Simulation summary

We ran MACE-MPA-0 (machine-learned potential) on La$_{4}$AgPdNi$_{6}$As$_{8}$ (I-42m) and found that its bulk modulus B is 99 GPa. We ran HSE12s on Pd$_{3}$PtCu$_{4}$ (Im-3m) (remark: doubtful: it includes the strain energy of another functional's geometry) and found that its alloy formation enthalpy from the Pm-3m parent compounds PdCu and PtCu is -4.912 meV per atom. When IrRh$_{3}$ (Pm-3m) is calculated with hybrid DFT (HSE06) (remark: doubtful: it includes the strain energy of another functional's geometry), the heat of formation is 0.00 eV/atom. When TiCuGeSi (P4/nmm) is calculated with r2SCAN+SOC, the electronic density of states near the Fermi level (within about 0.4 eV) is 0.437 states/eV per atom. We ran DFT (r2SCAN) on the (100) surface of ZnP2 (Pna21) (18.4 Å film) and found that its calculated min. direct gap is 1.835 eV. Experiment gives bulk ZnP2 (P43212) a smallest direct gap of 2.46 eV (at an unstated temperature). We ran hybrid DFT (HSE06) on a neutral Ni vacancy defect (site 3 of 4) in Mg$_{3}$Ni$_{8}$Sn (Cm) (36-atom cell, from the pure elements) (remark: doubtful: it includes the strain energy of another functional's geometry) and found that its energy of formation is 0.90 eV. When AlIn$_{2}$GaSe$_{2}$S$_{2}$ (Cm) is calculated with PET-MAD-S 1.6+D3(BJ) (machine-learned potential) (remark: doubtful: the cell and its end members may not have kept one structure), the alloy formation enthalpy from the Cm parent compounds In$_{3}$GaSe$_{2}$S$_{2}$ and Al$_{3}$GaSe$_{2}$S$_{2}$ is -4.369 meV per atom. We ran hybrid DFT (HSE06) on neutral antisite Zn on the Te sublattice (next to 3 Cd and 1 Zn) in Cd$_{4}$Zn$_{4}$S$_{5}$Te$_{3}$ (P3m1) (48-atom cell) and found that its calculated largest gap near E$_{F}$ is 0.914 eV and its calculated ε(lowest unoccupied) − ε(highest occupied) is 0.914 eV. We ran r2SCAN-L on a neutral O interstitial in PtTiNb2S8 (P3m1) (36-atom cell) and found that its electronic density of states near the Fermi level (within about 0.4 eV) is 0.377 states/eV per atom. We ran MVS on the In$_{3}$P$_{2}$As (010) surface (Cc) (18.9 Å film) and found that its electron affinity χ is 3.90 eV. When Ba$_{3}$HfZr$_{2}$P$_{6}$ (C2/m) is calculated with DFT-PBEsol, the aggregate compressional wave velocity V$_{P}$ is 4.946 km/s, the polycrystalline shear wave velocity is 2.830 km/s and the Debye temperature from elastic constants is 325.8 K. When a neutral Te vacancy defect (site 1 of 4) in Hg$_{6}$ZnSe$_{3}$Te$_{4}$ (Cm) (42-atom cell) is calculated with HISS, the calculated ε(lowest unoccupied) − ε(highest occupied) is 0.141 eV. When a neutral Ti vacancy defect (5-fold site) in Zr$_{5}$Ti$_{5}$Ge$_{6}$ (Amm2) (32-atom cell, from the pure elements) is calculated with DFT-PBEsol, the energy of formation is 3.08 eV. We ran hybrid DFT (HSE06) on a sheet of Fe2Ga2S5 (P-3m1) (2 layers) (remark: not the ground state; doubtful: the cells may be in different spin or electronic states, so their differences needn't come from the stated change) and found that its electron affinity χ is 3.37 eV. When the CuHfNS (11-20) surface (R-3m) (5.4 Å film) is calculated with DFT (r2SCAN), the electron affinity χ is 4.30 eV. We ran PET-MAD-S 1.6 (machine-learned potential) on a neutral Sn vacancy (8-fold site) in AgAu3Cu2Sn2 (Pm) (32-atom cell, from the pure elements) and found that its energy of formation is 0.93 eV. We ran DFT-PBEsol on a neutral H vacancy defect in CsB$_{3}$H$_{3}$ (Fm-3m) (28-atom cell) and found that its M$_{tot}$ per cell is 0.999 μB and its largest atomic spin magnetic moment is 0.352 μB. When CaPt$_{3}$PdB (P6/mmm) is calculated with DFT-PBEsol, the electronic density of states near the Fermi level (within about 0.4 eV) is 0.441 states/eV per atom. We ran hybrid DFT (HSE06) on a thin (001)-oriented layer of CaSn$_{2}$Te$_{3}$ (about 13 Å thick ({110} on the underlying cubic axes)) and found that its calculated min. direct gap is 0.720 eV. We ran r2SCAN+SOC on HfIn$_{2}$ (Cmmm) (remark: doubtful: it includes the strain energy of another functional's geometry) and found that its heat of formation is -0.23 eV/atom. We ran r2SCAN+rVV10 on CaNi$_{4}$Sb$_{2}$ (I4/mcm) and found that its cell volume per atom is 16.0 Å³ per atom. We ran LAK on MgCdHg$_{2}$S$_{4}$ (P-4m2) (remark: doubtful: it includes the strain energy of another functional's geometry) and found that its alloy formation enthalpy from the P-4m2 parent compounds MgCd$_{3}$S$_{4}$ and MgHg$_{3}$S$_{4}$ is 1.583 meV per atom. When Mn$_{7}$AsP$_{3}$ (P-6m2) is calculated with DFT-PBEsol, the electronic density of states near the Fermi level (within about 0.4 eV) is 0.907 states/eV per atom, the spin polarization near the Fermi level is 2.92 %, the largest atomic spin magnetic moment is 3.418 μB and the alloy formation enthalpy from the P-6m2 parent compounds Mn$_{7}$P$_{4}$ and Mn$_{7}$As$_{4}$ is 54.72 meV per atom. We ran vdW-DF3-opt1 on Ti5VRh6 (Immm) and found that its electronic density of states near the Fermi level (within about 0.4 eV) is 0.780 states/eV per atom. We ran DFT (r2SCAN) on the RuCuAl$_{3}$ (110) surface (I4mm) (8.8 Å film) and found that its surface energy is 1.37 J/m^2. We ran MS1 on the tetragonal Ba$_{2}$YTaO$_{6}$ (100) surface (11.8 Å film) (remark: doubtful: it includes the strain energy of another functional's geometry) and found that its surface energy is 1.06 J/m^2. We ran DFT-PBEsol on the Rb$_{2}$VF$_{2}$Cl$_{4}$ (110) surface (C2/m) (11.2 Å film) and found that its electron affinity χ is 5.08 eV. We ran PBEsol+SOC on the Fe$_{5}$Al$_{4}$Si (110) surface (P4/mmm) (4.0 Å film) and found that its surface energy is 2.17 J/m^2. When the V$_{3}$W$_{2}$Mo$_{3}$ (100) surface (Immm) (7.7 Å film) is calculated with AM05 (remark: doubtful: it includes the strain energy of another functional's geometry), the surface energy is 3.81 J/m^2. When a neutral Ru vacancy defect in RuWO$_{5}$ (Amm2) (28-atom cell) is calculated with DFT-PBEsol, the electronic density of states near the Fermi level (within about 0.4 eV) is 0.269 states/eV per atom. When Ga at the Cd position in AgCuCdGeSe$_{4}$ (I-4) (1 in 4) is calculated with hybrid DFT (HSE06), the calculated largest gap near E$_{F}$ is 0.291 eV and the calculated ε(lowest unoccupied) − ε(highest occupied) is 0.000 eV. When the RuCrP$_{2}$ (010) surface (Pmc2$_{1}$) (12.2 Å film) is calculated with SevenNet-l3i5 (machine-learned potential), the surface energy is 2.22 J/m^2.